First-principles data

scheelite-type hafnium silicate
functional: PBE0
enthalpy of formation: -3.2 eV atom⁻¹
experiment: HfSiO4 (I41/amd): formation enthalpy -2050 kJ/mol (powder, 298 K, drop solution calorimetry)

K6Li4Ba5Mg5H30 (P1, triclinic)
functional: DD-RSH-CAM with spin-orbit coupling
calculated Eg^dir − Eg (DD-RSH-CAM): 0.04 eV

strontium aluminate (C2, monoclinic)
functional: hybrid DFT (HSE06)
calculated band-gap energy: 5.9 eV
experiment: SrAl2O4 (P21): band gap 6.5 eV

WPN (P-6m2)
functional: hybrid DFT (HSE06)
calculated band-gap energy: 0.0 eV

ScTiTaOs4Al (P4/mmm, tetragonal), (1 1 3) facet
functional: DFT (r2SCAN)
electron work function: 4.3 eV

Li8BaPt4 (I4/mmm, tetragonal), (2 1 1) facet
functional: DFT (r2SCAN)
surface energy σ: 0.8 J m-2

Na3O(N3) (P4/mbm, tetragonal), (1 0 0) facet
functional: r²SCAN+rVV10
surface energy σ: 0.5 J m-2

Pd3PtGa2Al3 (R3m, rhombohedral)
functional: DFT (r2SCAN)
shear modulus μ: 39 GPa
modulus of elasticity: 107 GPa

osbornite (titanium nitride)
functional: r²SCAN+rVV10
D_calc: 5.45 g/cm^3
cohesion energy: 6.88 eV atom⁻¹
DOS at the Fermi level: 0.402 per eV per atom
experiment: density 5.43 g/cm³ (face-centred cubic), cohesive energy 6.7 eV per atom (rock-salt)

TiPt8 (I4/mmm, tetragonal)
functional: DFT (r2SCAN)
shear modulus μ: 91 GPa
modulus of elasticity: 246 GPa

Li3Ag4CuCd4In8S20 (I-4)
functional: DFT (r2SCAN)
enthalpy of formation: -0.8 eV atom⁻¹

Mg2ZrN2 (P-3m1, trigonal)
functional: r²SCAN+rVV10
enthalpy of formation: -1.2 eV atom⁻¹

perovskite PrTiO3
functional: DFT (r2SCAN)
remark: 4f moments left out; the magnetic order is undecided
largest local moment: 0.60 μ_B
magnetisation μ0M: 0.00 T
ferromagnetic stabilization energy relative to the lowest competing magnetic order: -2 meV per magnetic atom
experiment: PrTiO3 (phase not stated): ordered moment 1.35 μB (for Pr, 7 K, neutron diffraction), saturation moment per atom 0.1 μB (4.2 K, net moment of non-collinear magnetic structure, magnetization)

Sc2HfCO2 (P6_3/mmc, hexagonal), (10-10) facet
functional: DFT (LDA)
electron work function: 3.4 eV

Ta2RuAu (Fm-3m, cubic)
functional: DFT (r2SCAN)
remark: the magnetic order is undecided
largest local moment: 0.75 μ_B
magnetisation μ0M: 0.00 T
spin polarization ratio at the Fermi energy (absolute value): 0.00 %
ferromagnetic stabilization energy relative to the lowest competing magnetic order: -1 meV per magnetic atom

boron phosphide (P6_3mc, hexagonal)
functional: hybrid DFT (HSE06)
calculated band-gap energy: 2.0 eV
experiment: BP (F-43m): band gap 2.0 eV (300 K)

Ti3Ru6AlGe2 (Immm)
functional: DFT (r2SCAN)
bulk modulus B0: 242 GPa

Bi12MoO20 (I23)
functional: r²SCAN+rVV10
largest local moment: 0.78 μ_B
magnetisation μ0M: 0.00 T
ferromagnetic stabilization energy relative to the lowest competing magnetic order: -6 meV per magnetic atom

Ta4C5 (I4/m, tetragonal)
functional: DFT (r2SCAN)
shear modulus μ: 173 GPa
modulus of elasticity: 427 GPa

Cu2HfI6 (P-3, trigonal), (01-12) facet
functional: r²SCAN+rVV10
surface energy σ: 0.1 J m-2

CaMgNi4 (F-43m, cubic)
functional: DFT (r2SCAN)
net spin moment: 0.2 Bohr magnetons per atom

Bi2SeS2 (R-3m, rhombohedral)
functional: r²SCAN+rVV10
shear modulus μ: 21 GPa
modulus of elasticity: 52 GPa

Ti2SnO6 (Fddd, orthorhombic)
functional: hybrid DFT (HSE06)
net spin moment: 0.0 Bohr magnetons per atom

ZrRu3C (Pm-3m, cubic), (1 0 0) facet
functional: RPBE
E_ads(N) from RPBE: -1.49 eV